{"formula": "PtPd", "case": "(100) film, about 9 Å thick ({111} on the underlying cubic axes)", "xc": "PW91", "DOS near EF (about ±0.2 eV) [states/eV per atom]": 2.144}
{"formula": "dhcp Al", "sg": "P63/mmc", "case": "(0001) surface, 16.6 Å film", "xc": "DFT-LDA", "DOS near EF (about ±0.2 eV) [states/eV per atom]": 0.429}
{"formula": "zinc-blende ZnO(110) slab", "case": "t_film = 9.7 Å", "xc": "DFT (PBEsol)", "mean nearest-neighbor separation [Å]": 1.925, "film thickness (nucleus to nucleus) [Å]": 8.099, "smallest interatomic separation [Å]": 1.856}
{"formula": "Co5Ir3", "sg": "Fmm2, no. 42", "case": "substitutional gold impurity at the iridium site (site 1 of 2), 16.7% gold, -3.6% biaxial epitaxial strain on (100), i.e. {11-20} referred to the hexagonal parent cell", "xc": "DFT (PBE)", "DOS near EF (about ±0.4 eV) [states/eV per atom]": 1.168, "spin polarisation near the Fermi level [%]": -13.62, "net spin magnetic moment per cell [Bohr magnetons]": 16.09, "maximum site-projected spin moment [Bohr magnetons]": 1.707}
{"formula": "InAl3O6", "sg": "R3", "xc": "PBE+D3", "electron effective mass [m_e]": 0.38}
{"formula": "Hf2S", "sg": "P63/mmc", "case": "Zr substituting for Hf, 1 in 16", "xc": "DFT (PBE)", "substitutional energy [eV]": -0.07}
{"formula": "TiHf2Si3C6", "sg": "P31m, no. 157", "xc": "vdW-DF-cx", "E_f [eV atom⁻¹]": -0.11}
{"formula": "TaW2CN2", "sg": "Cm", "xc": "SevenNet-l3i5 (machine-learned potential)", "polycrystalline shear modulus in the Voigt-Reuss-Hill approximation [GPa]": 142.5, "Hill-averaged Young's modulus [GPa]": 377.9}
{"formula": "macedonite (lead titanate)", "xc": "DFT-LDA", "cell volume per atom [Å³/atom]": 12.1, "measured": "volume 12.62 Å³/atom (298 K, diffraction)"}
{"formula": "Pd2GeSi", "sg": "P21/m", "case": "(010) surface, 5.2 Å film", "xc": "DFT (PBEsol)", "γ_surf [J m-2]": 1.39}
{"formula": "MgGeO3", "sg": "C2/m", "xc": "MACE-MPA-0 (machine-learned potential)", "cell volume per atom [Å³/atom]": 11.3, "measured": "MgGeO3 (C2/c): volume 10.88 Å³/atom (293 K, diffraction)"}
{"formula": "ZrO2", "sg": "Pca21", "case": "neutral O interstitial, 24-atom cell, Zr-rich", "xc": "DFT (r2SCAN)", "energy of formation [eV]": 7.27}